{"formula": "HfMoCo2Si2", "sg": "Pmc2_1", "xc": "GGA-PBE", "electronic DOS in a window of about ±0.4 eV centered on the Fermi energy [states/eV per atom]": 0.581}
{"formula": "ordered PdSe0.5Te0.5", "sg": "P-6m2", "xc": "GGA-PBE", "volume [Å³/atom]": 20.4}
{"formula": "NaNi2", "sg": "Fd-3m", "xc": "r²SCAN", "remark": "doubtful", "highest spin magnetic moment among all atomic sites [μ_B]": 0.746, "Hill-averaged Poisson ratio": 0.264, "longitudinal acoustic velocity (polycrystalline average) [km/s]": 5.092, "polycrystalline shear wave velocity [km/s]": 2.883, "θD from the mean sound velocity [K]": 396.0}
{"formula": "WRu2Co", "sg": "P4/mmm", "xc": "MACE-MPA-0 (machine-learned potential)", "G_Hill [GPa]": 153.2, "E_VRH [GPa]": 394.9, "C11 [GPa]": 496.3, "C12 [GPa]": 211.0, "C13 [GPa]": 250.3, "C33 [GPa]": 399.1}
{"formula": "PbSrNb2O6", "sg": "P4/mmm", "xc": "r²SCAN", "volume [Å³/atom]": 13.3}
{"formula": "K2InBiI6", "sg": "Fm-3m", "xc": "PET-OMAD-S (machine-learned potential)", "volume [Å³/atom]": 46.4}
{"formula": "Os2P2NCl", "sg": "Pc", "case": "-2.25% uniaxial strain along [010]", "xc": "SevenNet-l3i5 (machine-learned potential)", "volume [Å³/atom]": 14.5}
{"formula": "PtGeO2", "sg": "P4mm", "xc": "PBE0@PBE", "calculated Eg [eV]": 2.49}
{"formula": "Ni", "sg": "Fm-3m", "xc": "GGA-PBE", "volume [Å³/atom]": 10.9, "measured": "volume 10.94 Å³/atom (293 K, diffraction)"}
{"formula": "Y3Co2Si2", "sg": "Pbcm", "xc": "GGA-PBE", "volume [Å³/atom]": 18.9}
{"formula": "C14 Laves phase TiFe2", "sg": "P63/mmc", "case": "-4.5% biaxial strain in the (0001) plane, other dimensions held", "xc": "LAK", "remark": "doubtful", "electronic DOS in a window of about ±0.4 eV centered on the Fermi energy [states/eV per atom]": 0.596, "spin polarization around the Fermi energy [%]": -3.12, "highest spin magnetic moment among all atomic sites [μ_B]": 2.199, "measured": "TiFe2 (P63/mmc): ordered moment 1.4 μB (for Fe, the largest, on the 6h site, at 4 K)"}
{"formula": "Al3As2Sb", "sg": "P2/m", "xc": "PET-MAD-S 1.6 (machine-learned potential)", "lowest Γ-point phonon frequency excluding acoustic modes (imaginary reported as negative) [cm⁻¹]": -58.98}
{"formula": "ScN", "sg": "Fm-3m", "case": "on the lattice of TiN", "xc": "r²SCAN", "calculated Eg [eV]": 0.00, "measured": "unstrained ScN (Fm-3m): band gap 0.9 eV"}
{"formula": "ordered Ge0.5Si2.5N4", "sg": "R-3m", "xc": "GGA-PBEsol", "a [Å]": 5.526, "c-axis length [Å]": 13.60, "ρ [g/cm³]": 4.502, "avg. NN distance rNN [Å]": 1.817}
{"formula": "Ge2CO6", "sg": "C2", "case": "on the lattice of Si2CO6", "xc": "r²SCAN", "calculated direct band gap [eV]": 4.333}
{"formula": "NiO", "sg": "R-3m", "case": "+3% biaxial strain in the (11-20) plane, other dimensions held", "xc": "GGA-PBEsol", "highest spin magnetic moment among all atomic sites [μ_B]": 1.301, "strain-induced change in total energy [meV per atom]": 21.85, "direction-averaged in-plane stress σip (positive for tension) [GPa]": 12.79, "measured": "unstrained NiO (rhombohedral, R-3m): ordered moment 2 μB (for Ni, neutron diffraction)"}
{"formula": "VO2(B)", "sg": "C2/m", "case": "+6.75% shear strain between [010] and [100]", "xc": "LDA", "electronic DOS in a window of about ±0.4 eV centered on the Fermi energy [states/eV per atom]": 0.464, "spin polarization around the Fermi energy [%]": 77.60, "highest spin magnetic moment among all atomic sites [μ_B]": 1.131}
{"formula": "V5CN4", "sg": "R-3m", "case": "at 6 GPa", "xc": "PET-MAD-S 1.6 (machine-learned potential)", "volume [Å³/atom]": 8.5}
{"formula": "LaAgZr2O6", "sg": "P4/mmm", "case": "at 8 GPa", "xc": "GGA-PBE", "volume [Å³/atom]": 13.5}
{"formula": "rock salt NaBr", "case": "+1.5% biaxial strain in the (001) plane", "xc": "GGA-PBE", "calculated direct band gap [eV]": 4.138, "measured": "unstrained NaBr (NaCl structure, Fm-3m): band gap 7.5 eV"}
{"formula": "Cd2Bi2O7", "sg": "Fd-3m", "xc": "MACE-MPA-0 (machine-learned potential)", "lowest Γ-point phonon frequency excluding acoustic modes (imaginary reported as negative) [cm⁻¹]": 56.22}
{"formula": "Zr2N", "sg": "P4_2/mnm", "case": "-4.5% biaxial strain in the (001) plane", "xc": "r²SCAN", "calculated Eg [eV]": 0.00}
{"formula": "CoNi2Cu", "sg": "I-4m2", "xc": "PET-OMat-S (machine-learned potential)", "volume [Å³/atom]": 11.0}
{"formula": "Ti5C2N3", "sg": "I4/mmm", "case": "+1% biaxial strain in the (110) plane, other dimensions held", "xc": "PET-MAD-S 1.6 (machine-learned potential)", "strain-induced change in total energy [meV per atom]": 3.880, "direction-averaged in-plane stress σip (positive for tension) [GPa]": 6.201}
{"formula": "Rb2SnPbI6", "sg": "P4/mmm", "xc": "GGA-PBEsol", "me* [m_0]": 0.11}
{"formula": "SrMnO3", "sg": "I4/mcm", "xc": "GGA-PBE", "ΔEf [eV/atom]": -2.28}
{"formula": "ScAuSi", "sg": "P-6m2", "case": "-1% biaxial strain in the (0001) plane", "xc": "WC", "calculated Eg [eV]": 0.00}
{"formula": "Mg2AsBr", "sg": "R3m", "case": "at 6 GPa", "xc": "vdW-DF-cx", "volume [Å³/atom]": 24.6}
{"formula": "MnFeCo2Ni4", "sg": "Pmm2", "case": "+3.6% uniaxial strain along [001], other dimensions held", "xc": "MACE-MPA-0 (machine-learned potential)", "strain-induced change in total energy [meV per atom]": 11.95, "tension-positive uniaxial stress [GPa]": 9.081}
{"formula": "NaMoSO", "sg": "R3m", "case": "+2% biaxial strain in the (0001) plane", "xc": "r²SCAN", "volume [Å³/atom]": 14.0}
{"formula": "ordered Zr0.25Ti0.75O2", "sg": "C222", "xc": "SevenNet-l3i5+D3(BJ) (machine-learned potential)", "volume [Å³/atom]": 12.3}
{"formula": "WMoSeTe3", "sg": "Pm", "case": "+2% biaxial strain in the (001) plane", "xc": "PBE+D3(BJ)", "volume [Å³/atom]": 23.8}